Calculations on SnMo2S6 (space group P-3m1) with LDA yield an electronic DOS in a window of about ±0.2 eV centered on the Fermi energy of 0.283 states/eV per atom.

With r2SCAN, we obtain for Bi2InAlSc8N4 (space group Imm2) ((001) plane strained biaxially by +1%) a calculated E_gap of 0.00 eV.

With HSE06+D3(BJ), we obtain for Bi2SrS4 (space group R-3m) a calculated Eg (direct) of 1.782 eV.

With SCAN, we obtain for BaHfP2O8 (space group P-3m1) a calculated E_gap of 5.11 eV.

Calculations on LaCuO3 (space group Pm-3m) (at 8 GPa) with r2SCAN+SOC yield an electronic DOS in a window of about ±0.2 eV centered on the Fermi energy of 0.210 states/eV per atom.

Calculations on GeSbTe3 (space group R3m) ((0001) plane strained biaxially by +4.5%) with rev-vdW-DF2 (remark: doubtful) yield an E_strained − E_unstrained of 13.13 meV per atom.

Calculations on AgCo (space group R-3m) ((0001) plane strained biaxially by +0.8%) with PBEsol yield an average volume per atom of 13.8 Å³ per atom.

Experiment gives Bi2Te3 (R-3m) at ambient pressure a volume of 33.95 Å³/atom (diffraction). With PET-OMAD-S (machine-learned potential), we obtain for Bi2Te3 (space group R-3m) (under 3 GPa pressure) an average volume per atom of 30.3 Å³ per atom.